Calculated properties

| formula | space group | system | method | remark | result | observed |
|---|---|---|---|---|---|---|
| boron nitride | P-6m2, No. 187 | two-dimensional structure, 3-layer slab | HSE | - | conduction band minimum below the vacuum level 0.8 eV | BN (cubic, F-43m): electron affinity = -0.3 eV |
| W2Cr5 | C2/m, No. 12 | (110) slab, 4.0 Å thick layer | GGA-PBE | doubtful: it includes the strain energy of another functional's geometry | specific surface energy 3.2 J/m² | - |
| AlB2N3 | - | two-dimensional structure | GGA-PBEsol | - | conduction band minimum below the vacuum level 1.6 eV | - |
| Si5GeN8 | Pm, No. 6 | - | r²SCAN | - | unit cell dimension a 7.659 Å; unit-cell parameter b 2.933 Å; lattice constant c 7.685 Å | - |
| Ta2WMoN4 | P-6m2 | Pb substituting for W, 1 in 4 | r²SCAN | doubtful: it includes the strain energy of another functional's geometry | substitution energy 6.5 eV | - |
| TiWAl3Sn | Fdd2 | - | GGA-PBEsol | - | crystallographic density Dx 6.208 g/cm3; average nearest-neighbor distance 2.672 Å; unit cell dimension a 5.499 Å; unit-cell parameter b 9.383 Å; lattice constant c 17.89 Å; mean nearest-neighbour (NN) distance of tin for a coordination number of 15 3.279 Å | - |
| alpha-germanium selenide | - | two-dimensional structure, 2-layer slab | rev-vdW-DF2 | - | conduction band minimum below the vacuum level 3.7 eV | GeSe (Pnma): electron affinity = 4.27 eV (ionisation energy less the band gap) |
| yttrium cobaltite | R-3c, No. 167 | - | GGA-PBE | - | incompressibility 198 GPa | - |